{"formula": "RbMgAuSe2", "sg": "Cmme", "case": "on the lattice of RbMgAuTe2", "xc": "HISS+SOC", "theoretical Eg (direct) [eV]": 2.973}
{"formula": "monoclinic BiInSe", "sg": "P2₁/m", "xc": "r2SCAN+D3(BJ)", "lowest zone-center optical phonon frequency (negative if imaginary) [cm^-1]": 33.76}
{"formula": "In3GaAl2N6", "sg": "P3m1", "case": "+2.4% biaxial strain in the (0001) plane", "xc": "HSE06 hybrid DFT", "atomic volume [Å^3/atom]": 13.5}
{"formula": "delafossite CuScO₂", "sg": "R3̄m", "xc": "PET-MAD-S 1.6 (machine-learned potential)", "average lattice thermal conductivity at room temperature [W/m-K]": 23.96, "lattice thermal conductivity κ⊥ (normal to c) at room temperature [W/m-K]": 17.71, "lattice thermal conductivity parallel to c (300 K) [W/m-K]": 36.47, "mean κ_lat of the monoisotopic crystal at room temperature [W/m-K]": 24.43}
{"formula": "In3BP3Sb", "sg": "P3m1", "xc": "TPSS", "remark": "doubtful: it includes the strain energy of another functional's geometry", "E_form [eV per atom]": 0.25}
{"formula": "hexagonal AlNbTi", "sg": "P6₃/mmc", "case": "[112̄0], [11̄00] shear strain component = +3.6%", "xc": "r2SCAN meta-GGA", "electronic density of states near the Fermi level (within about 0.2 eV) [states/eV per atom]": 0.430, "strain energy per atom [meV/atom]": 5.815, "shear stress σs [GPa]": 3.057}
{"formula": "cubic RhNbTaTi", "sg": "F4̄3m", "xc": "rSCAN", "electronic density of states near the Fermi level (within about 0.2 eV) [states/eV per atom]": 0.922}
{"formula": "rhombohedral In₇As₂Sb₅", "sg": "R3m", "xc": "GGA-PBEsol", "bulk elastic modulus [GPa]": 45}
{"formula": "CdIn4Sb4S", "sg": "R3m", "xc": "GGA-PBEsol", "E_form [eV per atom]": -0.15}
{"formula": "Pd2Si3", "sg": "P63/mmc", "case": "+1.2% uniaxial strain along [0001]", "xc": "HSE06 hybrid DFT", "electronic density of states near the Fermi level (within about 0.2 eV) [states/eV per atom]": 0.224}
{"formula": "trigonal SrBa₂S₃", "sg": "P3̄m1", "xc": "PET-MAD-S 1.6+D3(BJ) (machine-learned potential)", "Hill shear modulus [GPa]": 29.99, "isotropic Young's modulus in the Voigt–Reuss–Hill (VRH) scheme [GPa]": 74.72, "elastic stiffness c11 [GPa]": 85.84, "elastic stiffness c12 [GPa]": 26.29, "elastic stiffness c13 [GPa]": 34.24, "elastic stiffness c33 [GPa]": 79.91}
{"formula": "TaNb2Au6", "sg": "R-3m", "xc": "HSE06 hybrid DFT", "electronic density of states near the Fermi level (within about 0.4 eV) [states/eV per atom]": 0.239, "Hill shear modulus [GPa]": 73.91, "isotropic Young's modulus in the Voigt–Reuss–Hill (VRH) scheme [GPa]": 197.4, "maximum phonon frequency at Γ (simulation cell) [cm^-1]": 183.4, "mixing energy relative to NbAu₂ and TaAu₂ in the P6/mmm structure [meV/atom]": -1.985, "Poisson's ratio (Hill)": 0.335}
{"formula": "gamma-cesium lead iodide", "sg": "Pnma", "case": "ε_[100] = -1.6%, uniaxial", "xc": "GGA-PBEsol", "atomic volume [Å^3/atom]": 43.5, "expt.": "unstrained CsPbI3 (Pnma): volume = 44.51 Å³/atom (295 K, diffraction)"}
{"formula": "cubic Al₄YSr", "sg": "F4̄3m", "xc": "HSE06 hybrid DFT", "lowest zone-center optical phonon frequency (negative if imaginary) [cm^-1]": 143.0}
{"formula": "trigonal Sn₃ZrS₄Se₄", "sg": "P3m1", "xc": "rVV10", "lowest zone-center optical phonon frequency (negative if imaginary) [cm^-1]": 45.00}
{"formula": "tetragonal AlBN₂", "sg": "P4̄m2", "xc": "DD-RSH-CAM", "theoretical band-gap energy [eV]": 4.82}
{"formula": "hexagonal VHf₃N₄", "sg": "P6̄m2", "case": "at the lattice parameters of Hf₃NbN₄", "xc": "r2SCAN meta-GGA", "mean NN distance [angstrom]": 2.238, "average V-site bond length (6 nearest neighbors) [angstrom]": 2.189}
{"formula": "tetragonal beryllium oxide", "sg": "P4₂/mnm", "case": "(110)-plane biaxial strain: +2%", "xc": "r2SCAN+rVV10", "strain energy per atom [meV/atom]": 7.716, "mean biaxial stress (tension positive) [GPa]": 9.371}
{"formula": "tetragonal Al₂AgZr", "sg": "P4/mmm", "xc": "SCAN", "remark": "doubtful: it includes the strain energy of another functional's geometry", "E_form [eV per atom]": -0.45}
{"formula": "rhombohedral AlPt₃Zr₂", "sg": "R3̄m", "xc": "MACE-MPA-0 (machine-learned potential)", "E_form [eV per atom]": -0.99}
{"formula": "rhombohedral ordered Mg₀.₂Cd₀.₈S₀.₄Te₀.₆", "sg": "R3m", "xc": "PET-MAD-S 1.6 (machine-learned potential)", "elastic stiffness c44 [GPa]": 12.10, "Poisson's ratio (Hill)": 0.354, "isotropic aggregate VP [km s⁻¹]": 3.526, "transverse wave speed cT in a polycrystalline solid [km s⁻¹]": 1.674, "Debye temperature ΘD from the average sound velocity [K]": 179.2}
{"formula": "A15 IrNb₃", "xc": "r2SCAN meta-GGA", "E_form [eV per atom]": -0.50}
{"formula": "TaAuZn4", "sg": "P6/mmm", "xc": "GGA-PBEsol", "remark": "without LO-TO splitting", "highest Γ-point phonon frequency [cm^-1]": 246}
{"formula": "orthorhombic CoYLa", "sg": "Immm", "case": "ε_[100] = +1.6%, uniaxial", "xc": "GGA-PBEsol", "remark": "without LO-TO splitting", "highest Γ-point phonon frequency [cm^-1]": 187}
{"formula": "monoclinic ordered Sn₀.₅Ge₀.₅Se₂", "sg": "C2/m", "case": "(100)-plane biaxial strain: -0.75%", "xc": "DFT-LDA", "theoretical band-gap energy [eV]": 0.00}
{"formula": "Mg3ZnSe4", "sg": "Amm2", "xc": "HSE06+BSE", "589 nm refractive index with excitonic contributions included": 2.465}
{"formula": "hexagonal Ir₃EuB₂", "sg": "P6/mmm", "xc": "r2SCAN meta-GGA", "lowest zone-center optical phonon frequency (negative if imaginary) [cm^-1]": 95.21}
{"formula": "tetragonal B₂AsN", "sg": "P4̄m2", "case": "external pressure of 4 GPa", "xc": "DFT-LDA", "theoretical band-gap energy [eV]": 0.00}
{"formula": "tetragonal GaZn₂Ca₃", "sg": "P4/mmm", "case": "(100)-plane biaxial strain: -0.5%", "xc": "r2SCAN meta-GGA", "c-axis length [angstrom]": 11.04, "theoretical density [g cm⁻³]": 3.667, "mean NN distance [angstrom]": 3.149, "minimum distance from Ga to its nearest neighbors [angstrom]": 3.158, "longest Ga bond length in the first coordination shell [angstrom]": 3.158, "(100) out-of-plane strain [%]": 0.441}
{"formula": "orthorhombic Ti₃N₂O₃", "sg": "Cmcm", "xc": "MACE-MPA-0 (machine-learned potential)", "atomic volume [Å^3/atom]": 11.8}
{"formula": "tetragonal ordered Cd₀.₈Mg₀.₂Se", "sg": "I4̄m2", "case": "at the lattice parameters of Cd₄MgS₅", "xc": "r2SCAN meta-GGA", "remark": "without LO-TO splitting", "highest Γ-point phonon frequency [cm^-1]": 349}
{"formula": "cubic Cd₂Ir", "sg": "Fm3̄m", "xc": "AM05+SOC", "electronic density of states near the Fermi level (within about 0.2 eV) [states/eV per atom]": 0.597, "mean magnitude of the group velocity on the Fermi surface [10⁵ m/s]": 4.006}